Calculated properties

| Compound | Space group | Case | Theory | Theoretical maximum bandgap in the neighbourhood of the Fermi energy [eV] | Theoretical energy of the lowest unoccupied state relative to the highest occupied state [eV] | measured |
|---|---|---|---|---|---|---|
| scheelite-type CaMoO4 | I41/a | - | LDA+U | 3.148 | 3.148 | band gap 4.76 eV (single crystal, optical absorption edge) |
| sodium cadmium gallium oxide (NaCd2GaO4) | I-42m, no. 121 | - | PBEsol | 0.964 | 0.964 | - |
| wurtzite aluminum nitride | P63mc, no. 186 | Bi incorporated on the Al sublattice, 1 in 36 | HSE06 | 3.127 | 3.127 | undoped AlN (P63mc): band gap 6.02 eV (298 K, direct) |
| In2S3 (indium sulfide) | R-3c, no. 167 | Y incorporated on the In sublattice, 25% Y | r²SCAN | 1.673 | 1.673 | undoped In2S3 (I41/amd): band gap 2.12 eV (powder, optical characterisation) |